Simulation summary

Formula  Space group  Functional  Remark  Formation enthalpy [eV/atom]  measured
CsRb2I3Br6  C2/m  PBEsol+D3(BJ)  -  -1.5  -
Na5AuAs2  R-3m  GGA-PBEsol  -  -0.4  -
Na2BaIrO4  I-4m2  GGA-PBEsol  -  -1.6  -
PdSnSe4  P21/c  MACE-MPA-0 (machine-learned potential)  doubtful: it includes the strain energy of another functional's geometry  -0.2  -
copper germanium selenide  Cm  HSE  -  -0.3  Cu2GeSe3 (Cc): formation enthalpy -173.9 kJ/mol (powder, 298 K, EMF with a solid Cu+ electrolyte)
RbLiZnTe2  I-4m2  PET-OMAD-S (machine-learned potential)  -  -0.8  -
Ga3Al3N4As2  P3m1  r²SCAN  -  -0.6  -
ZrWMn4  F-43m  RPA@r²SCAN  -  -0.1  -